- C14 ZrMn$_{2}$, ferromagnetic: DFT-PBEsol lattice constant a 4.859 Å, lattice constant c 8.097 Å, density 8.068 g/cm³, mean distance to the nearest neighbour 2.556 Å; vs experimental value: ZrMn2 (hexagonal, P63/mmc): a = 5.039, c = 8.24 Å
- tetragonal Ba2 In1 Nb1 O6 (P4/mmm): SevenNet-l3i5 (machine-learned potential) bulk modulus 128 GPa
- trigonal Nb1 S2 Se2 W1 (P3m1), (0001) biaxial strain, ε = +3%: GFN1-xTB (tight binding) density of states within about 0.2 eV of the Fermi level 0.814 states/eV per atom, energy relative to the unstrained cell 16.26 meV/atom, mean in-plane stress, positive in tension 4.583 GPa
- orthorhombic Cu1 Ga1 S1 Te1 (I2$_{1}$2$_{1}$2$_{1}$), (010) biaxial strain, ε = -2.4%: PBE+D3(BJ) volume 22 Å³ per atom
- cubic Cs$_{2}$AgInBr$_{6}$: optB88-vdW lowest optical phonon at the zone centre (negative if imaginary) 12.09 cm⁻¹
- NaLiNi2O3 (P212121): PBE+U largest spin moment on one atom 1.750 μB
- orthorhombic K1 La1 O6 Ti2 (Amm2), shear strain of +1.2% between the [001] and [100] directions: DFT-PBE electron effective mass 1.00 electron masses
- rhombohedral Al1 Bi2 Fe1 O6 (R3): SCAN (remark: doubtful) hole mass (harmonic mean over directions) 1.954 m_e
- MgCdSn2O4 (Pm): r²SCAN+D3(BJ) (remark: doubtful: it includes the strain energy of another functional's geometry) formation energy -1.7 eV per atom
- monoclinic Ca1 H1 Mg1 N1 (C2): DFT-r2SCAN electron effective mass 1.33 electron masses
- 4H-SiC, (0001) biaxial strain, ε = -1.6%: revPBE energy relative to the unstrained cell 10.83 meV/atom, mean in-plane stress, positive in tension -9.705 GPa
- LaB3O6 (C2/c), +2.4% biaxial strain in the (001) plane: DFT-PBEsol lattice constant a 10.12 Å, lattice constant b 8.342 Å, lattice constant c 6.440 Å, density 4.160 g/cm³, mean distance to the nearest neighbour 1.487 Å, shortest distance from O to its first shell of neighbours 1.343 Å; vs experimental value: LaB3O6 (C2/c): b = 8.165 Å (single crystal, single-crystal X-ray diffraction, on the paper's own axes); unstrained LaB3O6 (C2/c): density 4.219 g/cm³ (single crystal, calculated from X-ray cell)
- tetragonal ordered CdSe$_{0.5}$S$_{0.5}$ (P$\bar{4}$m2), (001) biaxial strain, ε = -0.75%: Stillinger-Weber (force field) (remark: without LO-TO splitting) highest zone-center phonon 369 cm⁻¹
- LiCuPO4 (R-3): PET-OMat-S (machine-learned potential) (remark: not the ground state) lowest optical phonon at the zone centre (negative if imaginary) -140.2 cm⁻¹
- cubic Cl2 Pb1 (Fm$\bar{3}$m), ε_[110] = +3%, uniaxial: DFT-PBEsol energy relative to the unstrained cell 2.172 meV/atom, uniaxial stress, positive in tension 0.857 GPa
- Ni2Cu3Al2 (R3m): EAM (force field) (remark: doubtful: it relaxed to a cell whose proportions differ from the given one's by over 8%) bulk modulus 72 GPa
- tetragonal O2 Sn1 Zn1 (P4mm): DFT-PBE (remark: doubtful) electron effective mass 0.32 electron masses
- Ga4P2AsSb (R3m), on the lattice of In4P2AsSb: DFT-PBE elastic constant C44 24.58 GPa, Poisson's ratio (Hill average) 0.000, longitudinal speed of sound in a polycrystal 3.576 km/s, transverse speed of sound in a polycrystal 2.529 km/s, elastic Debye temperature 263.8 K
- hexagonal Bi1 Hg1 Sr1 (P6$_{3}$/mmc): LAK (remark: doubtful: it includes the strain energy of another functional's geometry) formation energy -0.4 eV per atom
- trigonal Al3 B5 N8 (P3m1), at 0.5 GPa: PBE+D3(BJ) change in volume -1.378 %
- trigonal Al3 Ni2 (P$\bar{3}$m1), lattice parameters set to Pt$_{2}$Al$_{3}$ values: DFT-PBE mean distance to the nearest neighbour 2.567 Å, mean distance from the Ni site to its 11 nearest neighbours 2.687 Å
- tetragonal ordered Mg$_{0.5}$Cd$_{0.5}$Te (P$\bar{4}$m2): DFT-PBEsol calculated band gap 1.2 eV
- orthorhombic Se5 V2 (Pbam): PET-OMat-S (machine-learned potential) elastic Debye temperature 262.7 K
- orthorhombic N2 O1 Ti2 (Cmc2$_{1}$), (010) biaxial strain, ε = -0.75%: DFT-PBEsol electron effective mass 0.89 electron masses